DFT results

Pd12Au3Bi (P4/mmm), Ag substituting for Pd (site 3 of 5), 1 in 24 by SCAN+rVV10 (remark: doubtful: it includes the strain energy of another functional's geometry) -> substitution energy -0.11 eV
EuHgPb (P63mc), (10-10)-oriented surface, 4.3 Å film by PBEsol (remark: doubtful: the average over energy may be far from the value at the Fermi level itself, and can even change the other way) -> density of states within about 0.2 eV of the Fermi level 0.937 states/eV per atom, spin polarisation near the Fermi level 50.46 %
Co3Pd5Ni2 (P3m1), Ag_Ni (site 1 of 2), 25% Ag by PBEsol -> lattice constant a 2.660 Å, lattice constant c 21.27 Å, mean distance from the doped site to its 12 nearest neighbours 2.719 Å, change in volume per atom 2.285 %
B4 MgSe, Bi_Se, 1 in 36 by LDA (remark: doubtful: it includes the strain energy of another functional's geometry) -> substitution energy 3.86 eV
LaCoO3 (Pnma) by HISS -> calculated band gap 3.63 eV [experiment: LaCoO3 (R-3c): band gap = 0.3 eV (at an unstated temperature, by optical conductivity)]
wadsleyite (Mg2SiO4), B_Si, 1 in 4 by HSE06 -> calculated widest gap near the Fermi level 4.298 eV, calculated gap between filled and empty levels 1.900 eV, net spin moment of the cell 1 μB, largest spin moment on one atom 0.647 μB [experiment: undoped Mg2SiO4 (forsterite, Pnma): band gap = 7.8 eV]
Cs2CaI4 (I4/mmm), (100)-oriented surface, 15.1 Å film by HISS (remark: doubtful: it includes the strain energy of another functional's geometry) -> surface energy 0.11 J/m2
kingstonite (Rh3S4) (C2/m), neutral V_S (site 1 of 4), 42-atom cell by r2SCAN -> mean outward shift of the defect site's first shell of neighbours -0.008 Å, largest shift of a host atom 0.096 Å
RuRh4Al5 (P4/mmm), (110)-oriented surface, 6.3 Å film by BEEF-vdW -> work function 4.94 eV
MnFe7 (I4/mmm), (100)-oriented surface, 5.9 Å film by HISS -> density of states within about 0.2 eV of the Fermi level 0.222 states/eV per atom, spin polarisation near the Fermi level -3.56 %, largest spin moment on one atom 4.027 μB
Pt2Ni12Ge7 (P-6), Ga_Ge (site 1 of 3), 1 in 14 by r2SCAN -> density of states within about 0.4 eV of the Fermi level 0.498 states/eV per atom
NbRu2RhAl2 (P4mm), (110)-oriented surface, 6.5 Å film by r2SCAN -> density of states within about 0.2 eV of the Fermi level 0.663 states/eV per atom
Rb3FeO3 (C2/m), Ni_Fe, 1 in 4 by r2SCAN+rVV10 -> net spin moment of the cell 2 μB, largest spin moment on one atom 3.692 μB
LuIrAl (P-62m) by LDA+SOC -> density of states within about 0.4 eV of the Fermi level 0.605 states/eV per atom
ScAu8Ga2 (C2/m), (001)-oriented surface, 13.0 Å film by PBEsol -> density of states within about 0.2 eV of the Fermi level 0.346 states/eV per atom
HfSnS2Se2 (C2/m), Br_S (next to 3 Sn), 1 in 8 by HSE06+D3(BJ) (remark: doubtful: it includes the strain energy of another functional's geometry) -> substitution energy 0.16 eV
RuIn3 (P42/mnm) by HSE12s -> calculated band gap 0.46 eV
Al2SnI2Br4 (P1) by HSE06+D3 -> energy of mixing from Al2SnI6 and Al2SnBr6 in the R3 structure -0.139 meV/atom
VCo3 (Pm-3m), Bi substituting for V, 1 in 8 by PBEsol -> substitution energy 2.93 eV
GaP (R-3m) by r2SCAN+D3(BJ) -> formation energy -0.35 eV/atom [experiment: GaP (sphalerite, F-43m): formation enthalpy = -0.529 eV/atom (298 K, dissociation pressure)]
MgLaRhSi2 (F222) by PBEsol (remark: doubtful: it relaxed to a cell whose proportions differ from the given one's by over 8%) -> volume 18.4 Å³/atom
wurtz-stannite Cu2HgSiS4, Mo_Si, 1 in 4 by PET-OMat-S (machine-learned potential) -> substitution energy 1.34 eV
CsNaPH (P3m1) by PBEsol -> calculated widest gap near the Fermi level 1.200 eV, calculated gap between filled and empty levels 1.200 eV
Pb2SeTe (I41/amd), (100) surface, 12.6 Å film by BLYP -> ionization potential 4.25 eV
CuCo2Te4 (I41/amd), neutral Cu-on-Co antisite, 28-atom cell, from the pure elements by PBEsol -> formation energy 1.00 eV
CaPtSiGe2 (I4mm), Sc substituting for Ca, 1 in 5 by r2SCAN -> substitution energy 0.82 eV
Ca2SiO4 (C2/c), (001)-oriented surface, 11.9 Å film by r2SCAN+rVV10 -> electron affinity 2.28 eV
3R β-CuCNS, Mn_Cu, 1 in 8 by r2SCAN -> lattice constant a 3.801 Å, lattice constant c 16.42 Å, mean distance from the doped site to its nearest neighbour 1.921 Å, change in volume per atom 1.028 %
CoNi3 (P4/mmm), (110)-oriented surface, 5.2 Å film by vdW-DF2 -> magnetic moment 0.94 μB/atom
AuAg (P-3m1), neutral V_Au, 36-atom cell by vdW-DF-C09 (remark: doubtful) -> density of states within about 0.4 eV of the Fermi level 0.321 states/eV per atom
Y8SbTe4Se3 (R-3m), neutral Se vacancy, 32-atom cell, from the pure elements by SOGGA11 (remark: doubtful: it includes the strain energy of another functional's geometry) -> formation energy 4.44 eV
TaWMo2Se8 (Imm2), Sc_Mo, 1 in 4 by rev-vdW-DF2 (remark: doubtful: the cells may differ in a second way, such as a distortion that only some of them made, so their differences needn't come from the stated change) -> density of states within about 0.4 eV of the Fermi level 0.528 states/eV per atom